Computed values

A 2D sheet of MoWS2Se2 was studied in GGA-PBE, where its electron affinity equals 3.72 eV.
Within LDA, In4PAs2Sb in Pmm2 (+1.2% biaxial strain parallel to (001)) is found to have a theoretical band gap of 0.00 eV.
Within rev-vdW-DF2, Ge4SSe2Te in Pm is found to have an electron effective mass of 0.27 electron masses.
Si3GeSn2 in Imm2 (+1% biaxial strain parallel to (001)) was studied in RPBE (remark: doubtful), where its density of states within about 0.2 eV of the Fermi level equals 0.053 states/eV per atom.
Within PBE0, SbHF2 in P4/mmm is found to have a theoretical band gap of 0.00 eV.
Zn2SnMgO4 in P-42m (uniaxially strained by -0.8% along [001]) was studied in GGA-PBE, where its mean transverse strain equals 0.320 %.
Ba2LaVO6 in C2/m was studied in GGA-PBEsol, where its formation energy equals -2.93 eV per atom.
Within EAM (force field), NiCu2Al in F-43m (at 3 GPa) (remark: without LO-TO splitting) is found to have a highest zone-center phonon of 293 cm⁻¹.
Within MS2, InMn6Sb in P-6m2 (alternating spin-up and spin-down (0001) planes) is found to have a magnetic moment of 0.01 μB per atom.
Within GGA-PBEsol, AlGa2Sb3 in I-4m2 (-1% biaxial strain parallel to (001)) is found to have a strain normal to the (001) plane of 0.932 %.
Within GGA-PBEsol, CuO in Fm-3m is found to have a density of states within about 0.4 eV of the Fermi level of 0.758 states/eV per atom.
Within PBE+D3, AlInAsP in Pm is found to have a theoretical smallest direct gap of 0.914 eV.
Within PET-OMAD-S (machine-learned potential), WTa4C5 in I4/m (uniaxially strained by +1.5% along [001]) is found to have a volume of 10.9 Å³ per atom.
As measured, In2CuO4 (I4/mmm) has a volume of 13.51 Å³/atom (diffraction). In2CuO4 in Fd-3m was studied in GGA-PBE, where its volume equals 13.2 Å³ per atom.
Within GGA-PBEsol, LaScB6C6 in R3m is found to have a formation energy of -0.03 eV per atom.
A sheet of ScBCO (on the lattice of GaBCO) was studied in GGA-PBEsol, where its theoretical band gap equals 0.15 eV.